Computed values

Formula; Symmetry; Case; Method; Remark; Result; experiment
In-Ta-Ni compound InTaNi2; P4/mmm, tetragonal; -; DFT-PBEsol; -; Debye temperature from elastic constants 284.5 K; -
cesium hexafluorouranate(V) (CsUF6); R-3, rhombohedral; -; optPBE-vdW; -; "elastic constant C44 3.11 GPa; largest atomic spin magnetic moment 1.070 μ_B; Poisson's ratio (Voigt–Reuss–Hill average) 0.300; polycrystalline longitudinal sound velocity 2.290 km s⁻¹; polycrystalline shear wave velocity 1.224 km s⁻¹; Debye temperature from elastic constants 151.4 K"; -
SrNiBr6; R-3; -; TPSS; doubtful: it includes the strain energy of another functional's geometry; E_f -0.9 eV atom⁻¹; -
sodium mercury tin selenide Na2HgSnSe4; I-42m, tetragonal; -; DD-r2SCANH; -; calculated E_gap 2.3 eV; -
VMnCoCu; Pmmm; -; DFT-r2SCAN; "doubtful; without LO-TO splitting"; top zone-centre optical mode 299 cm⁻¹; -
Cd2Ag4SiGeS8; Pm, monoclinic; -2% biaxial strain in the (001) plane; SevenNet-0 (machine-learned potential); -; "energy relative to the unstrained structure 2.983 meV/atom; avg. in-plane stress (+ = tension) -0.983 GPa"; -
TlSe-type InGaTe2; I4/mcm; -2% biaxial strain in the (100) plane; DFT-PBEsol; -; volume per atom 28 A^3/atom; -
chromium nickel germanide CrNiGe; P63/mmc, hexagonal; -; mBEEF; not the ground state; magnetic moment per atom 1.1 μ_B/atom; -
strontium tin zirconium oxide SrSnZr2O6; R3, rhombohedral; at 4 GPa; HSE06+BSE; -; "exciton binding energy (lowest direct state) 0.456 eV; lowest dipole-allowed exciton energy 3.590 eV; refractive index at 589 nm including excitonic effects 2.366"; -
CuCa2GaTe4; I-42m; -; DFT-PBEsol; -; E_f -0.7 eV atom⁻¹; -
magnesium mercury telluride MgHg2Te3; Cc, monoclinic; -; SevenNet-0 (machine-learned potential); -; "G_Hill 10.43 GPa; modulus of elasticity (Hill average) 28.42 GPa; Poisson's ratio (Voigt–Reuss–Hill average) 0.362; polycrystalline longitudinal sound velocity 2.792 km s⁻¹; polycrystalline shear wave velocity 1.298 km s⁻¹; Debye temperature from elastic constants 131.7 K"; -
Sr6N2BiAs; Fm-3m; -; DFT-r2SCAN; -; calculated minimum vertical band gap 0.678 eV; -
lanthanum copper fluoride LaCuF6; R-3m, rhombohedral; on the lattice of AcCuF6; mBJ; -; largest atomic spin magnetic moment 1.289 μ_B; -
UReB3; P63/mmc; +1.6% uniaxial strain along [11-20]; DFT-HSE06; -; calculated E_gap 0.0 eV; -
C6H16CoN10O8; P-1, triclinic; +2.4% biaxial strain in the (001) plane; r2SCAN+D3(BJ); -; magnetic moment per atom 0.1 μ_B/atom; -
SRO (SrRuO3); P63mc, hexagonal; at 15 GPa; DFT-r2SCAN; -; volume per atom 12 A^3/atom; SrRuO3 (Pnma) at ambient pressure: volume 12.08 Å³/atom (diffraction)
Pt-Pd compound Pt3Pd5; I-4m2, tetragonal; -; EAM (force field); without LO-TO splitting; top zone-centre optical mode 207 cm⁻¹; -
FeAg2Cu3Sn6; P3m1; -; DFT-r2SCAN; -; calculated E_gap 0.0 eV; -
erbium tantalate (ErTaO4); P2/c, monoclinic; -; DFT-PBEsol; -; volume per atom 12 A^3/atom; volume 12.17 Å³/atom (diffraction)
manganese ruthenium gold antimonide Mn2RuAuSb2; P-4m2, tetragonal; -; DFT (LDA); -; volume per atom 19 A^3/atom; -
Ba-Ag-Cu compound BaAgCu2; R-3m, rhombohedral; -; DFT-HSE06; -; Debye temperature from elastic constants 180.5 K; -
cadmium mercury sulfide Cd3HgS4; Amm2, orthorhombic; +1.5% biaxial strain in the (010) plane, other dimensions held; v2-sregTM; -; median optical transition energy 4.954 eV; -
MgLaIrGe2; F222; F222 order; optPBE-vdW; doubtful: it includes the strain energy of another functional's geometry; E_f -0.6 eV atom⁻¹; -
neon (Ne); Im-3m, cubic; +3% biaxial strain in the (001) plane, other dimensions held; DFT (LDA); -; "energy relative to the unstrained structure -0.754 meV/atom; avg. in-plane stress (+ = tension) 0.514 GPa"; -